Computed values

Calculations on joséite-B (Bi₄Te₂S) (gap: HSE06, wavelength: 193, period: 100, width: 30, height: 150) with r²SCAN, with independent particles yield a Re(ñ) of the film at 193 nm of 0.83 and an imaginary refractive index k of the film at 193 nm of 1.19. Calculations on NaBa2O (space group Cmme) with Meep, on r²SCAN+rVV10 yield a dense L/S contrast of the mask of 99.8 % and a mask's best-focus shift between two pitches of 7.5 nm. With Meep, on r²SCAN+rVV10, we obtain for Tb2MgNi2 (space group P4/mbm) an extinction ratio of the wire grid at 365 nm of 23.4 dB and a WGP transmittance at 365 nm of 68 %. Calculations on Hf₃GeO₈ (space group I4̄2m, no. 121) with Miller's rule for second-harmonic generation (r²SCAN's χ⁽²⁾, scaled to HSE06's gap) yield an effective nonlinear coefficient d_eff at 1064 nm in the optimum phase-matching direction of 1.45 pm/V. With r2SCAN, we obtain for Sc₂TaC₂ (space group C2/c, no. 15) a magnetic moment of 0.00 μB per atom. With r2SCAN, we obtain for MnNi₄Zn₃ (space group I4/mmm, no. 139) a magnetic moment of 0.60 μB per atom. With HSE06, we obtain for ZnSe (zinc monoselenide) a cell volume per atom of 23.2 Å³ per atom. In experiments on ZnSe (F-43m), the volume is 22.76 Å³/atom (diffraction). Calculations on YBi3O6 (space group R-3) with r²SCAN with the gap of HSE06, with independent particles yield a maximum principal long-wavelength index of refraction of 2.26 and an effective single-oscillator energy of 6.6 eV. With HSE06, on the structure from r²SCAN, of the electrons alone, at long wavelengths, we obtain for Cu₂SiS₃ (space group Cmc2₁, no. 36) a Δn (HSE06) of 0.096 and a refractive index n (HSE06) of 2.579. Calculations on the (001) surface of VCrB₂ (space group Amm2, no. 38) (non-spin-polarized) with r2SCAN yield a γ_surf of 3.73 J/m^2. With r2SCAN, we obtain for the (100) surface of thiospinel CuTi2S4 (space group Fd-3m) an electron work function of 5.01 eV. With r2SCAN, we obtain for the (211) surface of alpha′-FeCo a γ_surf of 2.92 J/m^2. With r²SCANh, of the electrons alone, at long wavelengths, we obtain for BaCa₃Ti₄O₁₂ (space group I4mm, no. 107) a refractive index anisotropy (Δn) of 0.109 and an optical index n of 2.138. With PBEsol, Reuss's bound at 300 K, we obtain for CuAlTe₂ (copper aluminium ditelluride) (space group I4̄2d, no. 122) a Reuss lower bound on the bulk modulus at T = 300 K from GGA-PBEsol of 56.0 GPa. Calculations on SrP₂ (space group P2₁/c, no. 14) with HSE06, with r²SCAN's spin-orbit correction yield a calculated energy gap of the photodiode's absorbing layer of 1.39 eV. Calculations on S (elemental sulfur) (space group P3₂21, no. 154) with r²SCAN+rVV10 yield a calculated band gap E_g of 2.13 eV. As measured, S (Fddd) has a band gap of 2.6 eV (300 K).